{"formula": "Y2TaAs3O", "sg": "Immm", "xc": "HSE06", "remark": "without LO-TO splitting", "highest-frequency Γ mode without LO–TO splitting [cm⁻¹]": 467}
{"formula": "FeIrNiGa", "sg": "F-43m", "xc": "HSE06", "remark": "doubtful", "V/N [Å^3/atom]": 13.2}
{"formula": "VTiCN", "sg": "R3m", "xc": "LDA", "average DOS within approximately ±0.2 eV of the Fermi level [states/eV per atom]": 0.425, "average Fermi velocity [10⁵ m/s]": 4.235}
{"formula": "ordered Cd0.4Hg0.6S", "sg": "R3m", "case": "-1.2% uniaxial strain along [1-100]", "xc": "HSE06", "lattice constant a [Å]": 4.153, "cell length c [Å]": 51.32, "D_calc [g/cm^3]": 6.358, "mean NN distance [Å]": 2.555, "minimum first-shell coordination distance d_min of Hg [Å]": 2.561, "maximum first-shell bond length around mercury [Å]": 2.566}
{"formula": "KMnCl3", "sg": "Pm-3m", "case": "-3% biaxial strain in the (111) plane", "xc": "GW (G0W0@HSE06)", "calculated band gap [eV]": 6.70}
{"formula": "CuInSn", "sg": "R-3m", "xc": "PET-OMat-S (machine-learned potential)", "V/N [Å^3/atom]": 22.9}
{"formula": "C8H10Se4", "sg": "P21", "xc": "HSE06+D3", "D_calc [g/cm^3]": 2.485, "mean NN distance [Å]": 1.252, "lattice constant a [Å]": 6.385, "cell length b [Å]": 14.64, "cell length c [Å]": 6.503, "angle β between the conventional lattice vectors a and c [degrees]": 111.9}
{"formula": "Sn3PtS7Te", "sg": "R3m", "case": "+3% uniaxial strain along [0001], other dimensions held", "xc": "HSE06", "remark": "doubtful: two programs disagree under PBEsol", "electron band mass [m0]": 0.50}
{"formula": "HgI", "sg": "I4/mmm", "case": "-3% biaxial strain in the (001) plane", "xc": "r2SCAN+D3(BJ)", "V/N [Å^3/atom]": 34.0, "expt.": "unstrained HgI (I4/mmm): volume 35.39 Å³/atom (diffraction)"}
{"formula": "Mn2C", "sg": "P63/mmc", "xc": "PBEsol", "average DOS within approximately ±0.2 eV of the Fermi level [states/eV per atom]": 0.489, "Voigt–Reuss–Hill shear modulus [GPa]": 240.8, "aggregate Young's modulus Y (VRH) [GPa]": 586.3, "c11 [GPa]": 634.8, "c12 [GPa]": 182.6, "c13 [GPa]": 172.1}
{"formula": "MgCd3Hg2Te6", "sg": "C2", "xc": "PET-OMat-S (machine-learned potential)", "lowest optical phonon frequency at Γ (imaginary shown as negative) [cm⁻¹]": 20.77}
{"formula": "RhCo4Ga5", "sg": "P4/mmm", "xc": "SevenNet-l3i5 (machine-learned potential)", "remark": "without LO-TO splitting", "highest-frequency Γ mode without LO–TO splitting [cm⁻¹]": 231}
{"formula": "Mn4NiC2As", "sg": "P-6m2", "case": "+1.6% biaxial strain in the (11-20) plane", "xc": "PBEsol+DMFT", "maximum dynamically screened moment of a d shell in the paramagnetic state [μB]": 1.975, "instantaneous d-shell moment (maximum over sites) [μB]": 2.612}
{"formula": "C5H5FBrN", "sg": "P21/m", "xc": "HSE06+D3", "mean first-shell distance at the Br site [Å]": 2.050}
{"formula": "Ta2W5", "sg": "R-3m", "xc": "PET-MAD-S 1.6 (machine-learned potential)", "Voigt–Reuss–Hill shear modulus [GPa]": 99.89, "aggregate Young's modulus Y (VRH) [GPa]": 257.7, "c11 [GPa]": 340.5, "c12 [GPa]": 138.8, "c13 [GPa]": 135.8, "c33 [GPa]": 339.7}
{"formula": "wurtz-stannite Cu2ZnSiS4", "case": "+1.5% uniaxial strain along [010]", "xc": "GLLB-SC", "calculated band gap [eV]": 3.01, "expt.": "unstrained Cu2ZnSiS4 (orthorhombic, wurtzite-derived, Pmn21): band gap 3.25 eV"}
{"formula": "B4P2NSb", "sg": "P3m1", "xc": "HSE12", "calculated band gap [eV]": 0.00}
{"formula": "BaNbP2", "sg": "R-3m", "xc": "r2SCAN", "E_f [eV atom⁻¹]": -0.94}
{"formula": "orthorhombic WO3", "sg": "Pbcn", "case": "at 8 GPa", "xc": "PBEsol", "V/N [Å^3/atom]": 12.1, "expt.": "WO3 (P21/c) at ambient pressure: volume 13.24 Å³/atom (diffraction)"}
{"formula": "HfPt2Se6", "sg": "C2/m", "case": "on the lattice of TiPt2Se6", "xc": "rev-vdW-DF2", "average DOS within approximately ±0.2 eV of the Fermi level [states/eV per atom]": 0.163}
{"formula": "Y3ScBi4O12", "sg": "Pm", "xc": "PBEsol", "V/N [Å^3/atom]": 14.8}
{"formula": "Fr2CuCl5", "sg": "P4/mmm", "case": "-0.75% biaxial strain in the (001) plane", "xc": "HSE06", "remark": "doubtful: the k-mesh, or the interpolation on it, may be too coarse", "magnetic moment [μ_B/atom]": 0.06}
{"formula": "WRu2Ni3Al4", "sg": "P4mm", "case": "+1% uniaxial strain along [110]", "xc": "PET-OMat-S (machine-learned potential)", "E_strain [meV atom⁻¹]": 0.827, "uniaxial stress (tension positive) [GPa]": 2.152}
{"formula": "RbLiPb2S3", "sg": "Cm", "xc": "rVV10", "electron band mass [m0]": 0.73}
{"formula": "Zn2TiSe4", "sg": "I-42m", "xc": "PBEsol", "bulk elastic modulus [GPa]": 34}
{"formula": "Ir3Pt2Al5", "sg": "P4/mmm", "case": "+1% biaxial strain in the (001) plane", "xc": "PBEsol", "V/N [Å^3/atom]": 13.8}
{"formula": "CuBS2", "sg": "P21", "case": "+1.5% uniaxial strain along [001], other dimensions held", "xc": "PBEsol", "electron band mass [m0]": 0.77}
{"formula": "Ir2Co2RhAl5", "sg": "C2/m", "xc": "PBEsol", "E_f [eV atom⁻¹]": -0.81}
{"formula": "AlB2", "sg": "P6/mmm", "xc": "TPSS", "average DOS within approximately ±0.2 eV of the Fermi level [states/eV per atom]": 0.123}
{"formula": "NbRuCoPt", "sg": "Pmmm", "xc": "r2SCAN", "average DOS within approximately ±0.2 eV of the Fermi level [states/eV per atom]": 0.574, "average Fermi velocity [10⁵ m/s]": 4.347}
{"formula": "Ba2LaTaO6", "sg": "R-3", "case": "-1.5% biaxial strain in the (11-20) plane", "xc": "SevenNet-l3i5 (machine-learned potential)", "V/N [Å^3/atom]": 16.3}
{"formula": "Sc2CuGeO5", "sg": "P3m1", "xc": "HSE06", "magnetic moment [μ_B/atom]": 0.11}